Computed values

Ge2SSe (Pmn21)
functional: rev-vdW-DF2
theoretical Eg: 0.7 eV
experimental value: Ge2SSe (alloy, Pnma): band gap = 1.38 eV (polarised absorption and photoreflectance)